DFT results

| Formula | Space group | Theory | Result | experimental value |
|---|---|---|---|---|
| TlTaS2 | P-6m2 | r2SCAN, from the optical spectrum | conduction-electron plasma energy 4.16 eV | - |
| Cs2ZrCl6 | Fm-3m | r2SCAN+rVV10 | atomic volume 30 Å^3/atom | volume = 31.50 Å³/atom (diffraction) |
| Rb2Ca(TeO3)2 | R-3m | r2SCAN, averaged at 300 K | avg. mh* 5.49 m_e | - |
| NiAs-type CuSn | - | PBEsol with the coupling to phonons | Sommerfeld coefficient 2.00 mJ/(mol K²) | - |